Computed values

1. AlBaGeH [P3m1, no. 156]: r²SCAN theoretical smallest direct gap 1.448 eV
2. rutile SnO2 [P42/mnm, no. 136], initial structure: rutile: GGA-PBEsol theoretical smallest direct gap 0.877 eV [measured: band gap 3.7 eV (n-type)]
3. rock-salt BaSe, (001) in-plane biaxial strain of +2%: WC theoretical smallest direct gap 2.053 eV [measured: unstrained BaSe (NaCl type, Fm-3m): smallest direct gap 3.66 eV (single crystal, 2 K, direct gap at X point)]
4. cooperite (PtS), +1% uniaxial deformation along [001]: GW (G₀W₀@PBEsol) theoretical smallest direct gap 1.303 eV [measured: unstrained PtS (P42/mmc): optical gap 1.4 eV (at an unstated temperature, by diffuse reflectance)]
5. ordered Cd0.5Zn0.5S [P-4m2, no. 115], (001) in-plane biaxial strain of -2.4%: LDA+U theoretical smallest direct gap 1.380 eV
6. ordered In0.5Al0.5N [P3m1, no. 156]: GGA-PBEsol theoretical smallest direct gap 0.954 eV [measured: In0.5Al0.5N (alloy, wurtzite, P63mc): optical gap 2.56 eV (film, sputtered on sapphire, degenerate n-type 10^20-10^21 cm-3, Burstein-Moss shifted)]
7. ZnTe [F-43m], +1% uniaxial strain along [111]: vdW-DF-C09 theoretical smallest direct gap 1.152 eV [measured: unstrained ZnTe (cubic, F-43m): band gap 2.26 eV (300 K)]
8. zinc-blende Si0.5Ge0.5, (001) in-plane biaxial strain of -1.5%: GFN1-xTB (tight binding) theoretical smallest direct gap 1.832 eV
9. antifluorite K2S, under an applied pressure of 8 GPa: HSE06@PBE theoretical smallest direct gap 4.460 eV
10. zinc-blende BP [F-43m, no. 216]: HSE06@PBE theoretical smallest direct gap 4.328 eV [measured: BP (F-43m): smallest direct gap 4.25 eV (film, photo- and electroreflectance)]
11. GaIn2N3 [P-3m1, no. 164], in the unit cell of Sc2GaN3: HSE theoretical smallest direct gap 2.370 eV
12. AgCuS [Cmcm]: LDA (remark: doubtful: the gap is so narrow that the bands may be crossed or inverted) theoretical smallest direct gap 0.291 eV [measured: AgCuS (room-temperature orthorhombic (beta), Cmc21): band gap 0.9 eV (optical diffuse reflectance)]
13. zinc-blende InP [F-43m], -1% biaxial strain in the (111) plane: GW (G₀W₀@PBE) theoretical smallest direct gap 1.333 eV [measured: unstrained InP (cubic, F-43m): band gap 1.34 eV (293 K)]
14. zinc-blende BeSe, under an applied pressure of 12 GPa: GGA-PBEsol theoretical smallest direct gap 4.903 eV [measured: BeSe (zincblende, F-43m) at ambient pressure: smallest direct gap 5.5 eV (direct gap at zone centre)]
15. Li2O [Fm-3m, no. 225], under an applied pressure of 2.5 GPa: GGA-PBEsol theoretical smallest direct gap 5.544 eV
16. AlBN2 [Pm, no. 6]: GW (G₀W₀@PBE) theoretical smallest direct gap 4.570 eV
17. ScGaAl2N4 [P-42m], +2.4% biaxial strain in the (001) plane: PW91 theoretical smallest direct gap 3.046 eV
18. rock-salt CaSe, +3% uniaxial deformation along [001]: mBJ theoretical smallest direct gap 3.609 eV [measured: unstrained CaSe (Fm-3m): smallest direct gap 4.9 eV]
19. SnSi3 [P3m1]: r²SCAN theoretical smallest direct gap 0.376 eV
20. Li2CAs2 [I4/mmm, no. 139]: LDA theoretical smallest direct gap 0.650 eV
21. SiC [P3m1, no. 156]: WC theoretical smallest direct gap 2.181 eV [measured: SiC (3C, F-43m): smallest direct gap 6.0 eV (298 K)]
22. chalcopyrite GaLiSe2: HSE theoretical smallest direct gap 3.224 eV [measured: band gap 3.3 eV (powder, diffuse reflectance)]
23. MgZnO2 [P4/mmm], +1.5% shear strain between [001] and [100]: HSE06@PBE theoretical smallest direct gap 4.525 eV [measured: MgZnO2 (alloy, P63mc): band gap 4.5 eV (film)]
24. rorisite (CaFCl) [P4/nmm, no. 129], biaxially strained by +3% in the (001) plane, cell otherwise fixed: LDA theoretical smallest direct gap 5.440 eV
25. zinc-blende CdSe [F-43m], +2.4% biaxial strain in the (111) plane: LDA theoretical smallest direct gap 0.372 eV [measured: unstrained CdSe (zincblende, F-43m): band gap 1.7 eV (300 K)]
26. AlH3 [R-3c, no. 167], under an applied pressure of 6 GPa: GW (G₀W₀@PBE) theoretical smallest direct gap 5.191 eV [measured: AlH3 (R-3c) at ambient pressure: optical gap 3.72 eV (powder, UV-vis diffuse reflectance absorption edge)]
27. tetragonal CaC2: r²SCAN+rVV10 theoretical smallest direct gap 2.655 eV
28. AuK2P [Cmcm, no. 63]: PBEsol0 theoretical smallest direct gap 1.974 eV
29. B3 BeTe, under an applied pressure of 4 GPa: GW (G₀W₀@LDA) theoretical smallest direct gap 4.605 eV [measured: BeTe (F-43m) at ambient pressure: smallest direct gap 4.2 eV]
30. InB3N4 [P-43m, no. 215], (001) in-plane biaxial strain of +1.5%: GGA-PBEsol theoretical smallest direct gap 3.117 eV
31. rock-salt PbSe [Fm-3m, no. 225]: HSEsol theoretical smallest direct gap 0.629 eV [measured: smallest direct gap 0.29 eV (rocksalt, 300 K)]
32. rock-salt NaBr: GW (G₀W₀@PBE) theoretical smallest direct gap 6.579 eV [measured: band gap 7.5 eV (rock-salt, approximate)]